formula & space group & system & theory & remark & ω_max(Γ) [cm⁻¹] & expt. \\
\hline
Sr₂AsPS₆ & R3, No. 146 & - & r2SCAN+D3(BJ) & without LO-TO splitting & 589 & - \\
Zn₃CdMgTe₅ & R3m, No. 160 & - & DFT-PBEsol & without LO-TO splitting & 280 & - \\
PbSn₂Si₅ & P4̄2m, No. 111 & -2.25% [001] uniaxial strain, lateral dimensions fixed & DFT-r2SCAN & without LO-TO splitting & 437 & - \\
CsKIn2O2 & Cm & - & PET-OMat-S (machine-learned potential) & without LO-TO splitting & 362 & - \\
double perovskite YNaCs₂Br₆ & - & - & DFT-PBEsol & without LO-TO splitting & 202 & - \\
Pt₅Rh & C2/m, No. 12 & under uniaxial strain of +2.4% in the [100] direction & SevenNet-0 (machine-learned potential) & without LO-TO splitting & 168 & - \\
Pb₃Zn₂Te₅ & I4̄m2, No. 119 & - & DFT-r2SCAN & without LO-TO splitting & 168 & - \\
YWN3 & R3c & -1% uniaxial strain along [11-20] & DFT-r2SCAN & without LO-TO splitting & 987 & - \\
ZnHg₄S₅ & R3m, No. 160 & - & DFT-r2SCAN & without LO-TO splitting & 319 & - \\
AuIrHf₄ & P4/mmm, No. 123 & +3% [001] uniaxial strain, lateral dimensions fixed & PET-OMat-S (machine-learned potential) & without LO-TO splitting & 161 & - \\
ZnRuZrHf & I4/mmm, No. 139 & - & DFT-PBEsol & without LO-TO splitting & 229 & - \\
Rh3NiGa2 & P-3m1 & - & DFT-PBEsol & without LO-TO splitting & 248 & - \\
Zn₃MgTe₄ & P4̄m2, No. 115 & - & DFT-r2SCAN & without LO-TO splitting & 293 & - \\
NbO & P6̄m2, No. 187 & - & MACE-MPA-0 (machine-learned potential) & without LO-TO splitting & 267 & - \\
3R-TaSe₂ & - & +4.5% [11̄00]/[112̄0] shear strain & HSE06+D3(BJ) & without LO-TO splitting & 269 & - \\
zinc-blende AlAs & F4̄3m, No. 216 & - & PET-OMAD-S (machine-learned potential) & without LO-TO splitting & 350 & highest zone-centre phonon 363 cm⁻¹ (zinc blende, Raman) \\